crystal  space group  system  lab value  method  theoretical smallest direct gap [eV]
Sc2Ge2O5  P-3m1  -  -  rVV10  1.152
perovskite LaScO3  -  (001) biaxial strain, ε∥ = +2%, ε⊥ = 0  unstrained LaScO3 (Pnma): band gap 6.0 eV (onset of optical conductivity)  HSEsol  5.818
tetragonal GeO2  -  P = 3 GPa  GeO2 (rutile, P42/mnm) at ambient pressure: band gap 4.68 eV (10 K, optical absorption)  r2SCAN meta-GGA  2.496
GaP  -  -  smallest direct gap 2.89 eV  GW (G0W0@PBE)  2.668
diamond (C)  -  -1.5% strain applied along the [110] axis  unstrained C (diamond, Fd-3m): smallest direct gap 7.35 eV  DFT (PBEsol)  5.260
cubic BaTiO3  -  +1% strain applied along the [001] axis  unstrained BaTiO3 (Pm-3m): band gap 3.41 eV (thermal gap from high-temperature equilibrium conductivity (above 600 C), conductivity minimum vs PO2)  HSE06 hybrid DFT  3.266
YSbTe2Se  -  two-dimensional (2D) nanosheet  -  HSE06 hybrid DFT  1.607
BaSrZr2O6  Fm-3m  (111) biaxial strain, ε∥ = +1.6%, ε⊥ = 0  -  DFT (PBEsol)  3.038